## o-terbium manganite
B3LYP results
volume per atom: 11.8 Å^3/atom
observed: volume 11.43 Å³/atom (diffraction)

## NaSmP2S6 [P2_1/c, monoclinic]
MS2 results
volume per atom: 22.2 Å^3/atom
observed: volume 21.80 Å³/atom (diffraction)

## silicon hexaboride [Pm-3m, cubic]
r2SCAN+D3 results
remark: D3 may have made this false
volume per atom: 9.9 Å^3/atom
observed: volume 10.06 Å³/atom (diffraction)

## siderite (ferrous carbonate) [R-3c, rhombohedral]
HSE06 results
volume per atom: 9.8 Å^3/atom
observed: volume 9.75 Å³/atom (diffraction)

## δ-erbium sesquisulfide
revPBE+D3 results
volume per atom: 22.3 Å^3/atom
observed: volume 22.95 Å³/atom (diffraction)

## arsenic(V) oxide [P2_12_12_1, orthorhombic]
RPBE results
volume per atom: 13.2 Å^3/atom
observed: volume 12.07 Å³/atom (diffraction)

## matlockite-type bismuth chloride oxide
RPBE results
remark: it relaxed far from the starting structure
volume per atom: 24.6 Å^3/atom
observed: volume 18.52 Å³/atom (diffraction)

## chalcopyrite copper iron sulfide
MS2 results
volume per atom: 17.9 Å^3/atom
observed: volume 18.22 Å³/atom (diffraction)

## Pb3(B3O7)(NO3) [Pnma, orthorhombic]
r2SCAN+rVV10 results
volume per atom: 13.2 Å^3/atom
observed: volume 13.46 Å³/atom (293 K, diffraction)

## Pb4Ga4GeS12 [P-42_1c, tetragonal]
r2SCANh results
volume per atom: 24.2 Å^3/atom
observed: volume 23.43 Å³/atom (293 K, diffraction)

## monoclinic thallium gallium diselenide [C2/c, monoclinic]
r2SCAN0 results
volume per atom: 28.5 Å^3/atom
observed: volume 28.00 Å³/atom (diffraction)

## TaFe2 [P63/mmc]
MS2 results
volume per atom: 12.8 Å^3/atom

## brannerite-type magnesium metavanadate
r2SCAN+D4 results
volume per atom: 11.0 Å^3/atom
observed: volume 11.28 Å³/atom (diffraction)

## DyAs [Fm-3m]
BEEF-vdW results
volume per atom: 24.8 Å^3/atom
observed: volume 24.14 Å³/atom (diffraction)

## berthierite (FeSb2S4)
r2SCAN+D4 results
volume per atom: 21.7 Å^3/atom
observed: volume 21.77 Å³/atom (diffraction)

## witherite (barium carbonate)
revPBE+D3 results
volume per atom: 15.5 Å^3/atom
observed: volume 15.22 Å³/atom (diffraction)